First-principles data

1. C2H5Cl (P21/c, #14): r2SCAN+D3(BJ) cell volume per atom 10.2 Å³/atom; vs observed: volume 11.05 Å³/atom (120 K, diffraction)
2. BiSe2 (C2/m), -3.6% uniaxial strain along [010], other dimensions held: HSE06+D3 mean nearest-neighbour distance 2.591 Å, shortest Bi nearest-neighbour distance 2.712 Å, largest Bi–ligand distance in the first coordination shell 2.962 Å
3. Fe7Al intermetallic (I4/mmm, #139): DFT-r2SCAN (remark: doubtful; without LO-TO splitting) ω_max(Γ) 365 cm^-1
4. PtPdAuGa (P4mm): DFT-PBEsol (remark: without LO-TO splitting) ω_max(Γ) 222 cm^-1
5. Mg5SnSTeSe4 (Cm, #8): DFT-r2SCAN (remark: doubtful: it includes the strain energy of another functional's geometry) enthalpy of formation -1.17 eV per atom
6. rubidium chromium vanadium chloride (RbCrVCl6) (P-31c, #163), (0001) in-plane biaxial strain of +1.5%: WC net spin moment 0.67 Bohr magnetons per atom
7. iron aluminum boride (FeAl2B2) (P4/mbm, #127): MGGAC net spin moment 0.06 Bohr magnetons per atom
8. barium copper oxide (BaCu2O2) (I41/amd, #141), +3% strain along the [001] axis, no transverse cell relaxation: rigid-ion Morse (force field) (remark: doubtful: it relaxed to a cell whose proportions differ from the given one's by over 8%) energy relative to the unstrained structure 5.771 meV/atom, uniaxial stress σ (positive in tension) 3.573 GPa
9. VRu8 intermetallic (I4/mmm, #139): DFT-PBEsol lowest optical-branch frequency at the BZ center (negative for an imaginary mode) 124.0 cm^-1
10. strontium scandium zirconium oxide (Sr3Sc2ZrO9) (P-3m1, #164): vdW-DF-cx (remark: doubtful: it includes the strain energy of another functional's geometry) enthalpy of formation -3.28 eV per atom
11. tetragonal beta-Bi2O3: DFT-r2SCAN cell volume per atom 17.3 Å³/atom; vs observed: volume 16.91 Å³/atom (diffraction)
12. Cu2CdSnSeTe3 (Ama2, #40): MACE-MPA-0 (machine-learned potential) cell volume per atom 29.8 Å³/atom